1. fcc Ir (#225): DFT-PBEsol bulk modulus K 389 GPa [experiment: bulk modulus 358 GPa (fcc)]
2. Ba2MnFeO6 (#123): DFT-PBEsol bulk modulus K 159 GPa
3. Cd6S4TeSe (#146): MACE-MPA-0 (machine-learned potential) bulk modulus K 44 GPa
4. NbNi4Sn (#216): PET-OMat-S (machine-learned potential) bulk modulus K 178 GPa
5. RuPtGeSi (#31): SevenNet-0 (machine-learned potential) bulk modulus K 139 GPa
6. Hf2NbO6 (#164): MACE-MPA-0 (machine-learned potential) bulk modulus K 272 GPa
7. ZrMoCSi (#160): PET-OMat-S (machine-learned potential) bulk modulus K 164 GPa
8. TaRePb2Si2 (C2/m): SevenNet-l3i5 (machine-learned potential) bulk modulus K 129 GPa
9. ordered Ge1.5Si1.5N4 (#146): PET-OMat-S+D3(BJ) (machine-learned potential) bulk modulus K 224 GPa
10. zinc-blende Si0.5Ge0.5: RPBE bulk modulus K 70 GPa
11. YAlN2 (R-3m): PET-OMAD-S (machine-learned potential) bulk modulus K 200 GPa
12. Au (#225): CHGNet 0.3.0 (machine-learned potential) bulk modulus K 107 GPa [experiment: bulk modulus 173.2 GPa (fcc, 293 K)]
13. ordered Sn0.5Ge0.5 (#186): DFT-PBE bulk modulus K 45 GPa
14. sphalerite ZnTe: bond-order (force field) bulk modulus K 58 GPa [experiment: bulk modulus 52.8 GPa (zincblende, low-temperature limit)]
15. Mg2NbO4 (Imma): MACE-MPA-0 (machine-learned potential) bulk modulus K 148 GPa
16. WSSe (R3m): rev-vdW-DF2 bulk modulus K 55 GPa
17. defect chalcopyrite CdGa2Se4 (#82): DFT-PBEsol bulk modulus K 37 GPa [experiment: bulk modulus 42 GPa (defect chalcopyrite, high-pressure X-ray diffraction)]
18. w-AlN: DFT-PBEsol bulk modulus K 202 GPa [experiment: bulk modulus 208 GPa (wurtzite)]
19. rutile HfO2: r²SCAN+D3(BJ)-ATM bulk modulus K 230 GPa [experiment: HfO2 (PbCl2 type, Pnma): bulk modulus 340 GPa]
20. HfZrCN (#156): PET-OMat-S (machine-learned potential) bulk modulus K 229 GPa
21. rock-salt CdO: MACE-MPA-0 (machine-learned potential) bulk modulus K 123 GPa [experiment: bulk modulus 140 GPa]
22. NbMo3C2N2 (#156): DFT-PBE bulk modulus K 330 GPa
23. Co4Ag3Al7 (#156): SevenNet-l3i5 (machine-learned potential) bulk modulus K 123 GPa
24. TaCo6Ge6 (#191): SevenNet-0 (machine-learned potential) bulk modulus K 182 GPa